Zr5Mo2 (space group No. 139), fixed Nb5Mo2 cell; GGA-PBEsol; density of states within about 0.2 eV of the Fermi level 1.282 states/eV per atom
TiPt8 (space group No. 139); r²SCAN; lattice constant a 8.359 Å; lattice constant c 3.915 Å; density 19.53 g/cm³; mean distance to the nearest neighbour 2.730 Å; shortest distance from Pt to its first shell of neighbours 2.707 Å; longest distance from Pt to its first shell of neighbours 2.858 Å; vs measured: a = 8.312, c = 3.897 Å (diffraction)
Rh2Pd3Pt3 (space group No. 21); GGA-PBEsol; elastic Debye temperature 317.3 K
C6F15P (space group No. 148), under 4.5 GPa; r2SCANh; calculated smallest direct gap 5.920 eV